Calculated properties

orthorhombic FeNiB(110) surface (Fmmm), t_film = 3.6 Å by PBEsol => E_vac − EF 4.63 eV
ScSbTe3, Pb substituting for Sc in a sheet, 1 in 4 by HSE06 (remark: doubtful) => E_vac − EF 5.45 eV
orthorhombic RbHg2(100) surface (Imma), t_film = 10.6 Å by r2SCAN => E_vac − EF 2.67 eV
Sn3S5Se, I-for-S substitution (site 1 of 2) in a sheet, 20% I doping by LDA (remark: doubtful) => E_vac − EF 4.79 eV
Co, (001) film, about 14 Å thick, with Rh for the outermost Co by PBE => E_vac − EF 5.04 eV
Pt2Ga3, (0001) slab, thickness of about 10 Å, with substitution of the outermost Ga by In by r2SCAN => E_vac − EF 3.75 eV
B2 HfRu(110) surface (Pm-3m), t_film = 6.8 Å by LDA => E_vac − EF 4.69 eV
trigonal TaSiC2(11-20) surface (P3m1), t_film = 9.7 Å by PBE => E_vac − EF 3.97 eV
3R-NbS2, ultrathin sheet, 1-layer by LDA => E_vac − EF 6.29 eV
tetragonal TiHfCN(110) surface (P4/mmm), t_film = 6.7 Å by PBE => E_vac − EF 3.05 eV
rhombohedral C (R-3m), ultrathin sheet, 2L by vdW-DF-cx => E_vac − EF 4.49 eV; vs lab value: C (graphene, P63/mmc): work function = 4.31 eV (monolayer, film, 300 K, scanning Kelvin probe microscopy with gold-calibrated tip)
LaCu2 (P6/mmm), (11-20) surface, 4.3 Å film by PBEsol => E_vac − EF 3.66 eV